{"compound": "YCuZn", "space_group": "C2/m", "method": "DFT-PBEsol", "formation energy [eV per atom]": -0.3}
{"compound": "α-MoTe2", "method": "DFT (LDA)", "formation energy [eV per atom]": -0.3, "experiment": "MoTe2 (P21/m): formation enthalpy = -84 kJ/mol (powder, 298.15 K, quoted from O'Hare and Hope)"}
{"compound": "BaNi", "space_group": "P6_3/mmc", "method": "DFT-PBEsol", "formation energy [eV per atom]": 0.0}
{"compound": "RuSeF", "space_group": "P3m1", "method": "RPA@PBEsol", "remark": "doubtful: it includes the strain energy of another functional's geometry", "formation energy [eV per atom]": -0.7}
{"compound": "W6MoSn", "space_group": "Pm-3", "method": "r2SCAN+SOC", "formation energy [eV per atom]": 0.3}
{"compound": "W2Ta", "space_group": "Cmmm", "method": "OFR2", "remark": "doubtful: it includes the strain energy of another functional's geometry", "formation energy [eV per atom]": -0.1}
{"compound": "Ga3NPAs", "space_group": "P3m1", "method": "PET-OMat-S (machine-learned potential)", "formation energy [eV per atom]": -0.2}
{"compound": "Hf4CN3", "space_group": "Pmmm", "method": "PET-OMAD-S (machine-learned potential)", "formation energy [eV per atom]": -1.8}
{"compound": "NaSbSSe", "space_group": "R3m", "method": "MS2", "remark": "doubtful: it includes the strain energy of another functional's geometry", "formation energy [eV per atom]": -0.7}
{"compound": "Ba2CaSr3F6", "space_group": "C2/m", "method": "DFT-r2SCAN", "formation energy [eV per atom]": -3.1}
{"compound": "Ni4NbV3", "space_group": "I4/mmm", "method": "DFT-PBEsol", "formation energy [eV per atom]": -0.2}
{"compound": "La2Pd2SiAs", "space_group": "P-6m2", "method": "vdW-DF-cx", "remark": "doubtful: it includes the strain energy of another functional's geometry", "formation energy [eV per atom]": -1.1}
{"compound": "SrCa2SnO", "space_group": "P4/mmm", "method": "DFT-PBEsol", "formation energy [eV per atom]": -1.6}
{"compound": "FeCo5", "space_group": "P-62m", "method": "PET-OMat-S (machine-learned potential)", "formation energy [eV per atom]": 0.0}
{"compound": "Mo2RuCu", "space_group": "P4mm", "method": "DFT-HSE06", "remark": "doubtful: it includes the strain energy of another functional's geometry", "formation energy [eV per atom]": 0.3}
{"compound": "Al4N2PAs", "space_group": "Pmm2", "method": "DFT-PBEsol", "formation energy [eV per atom]": -0.7}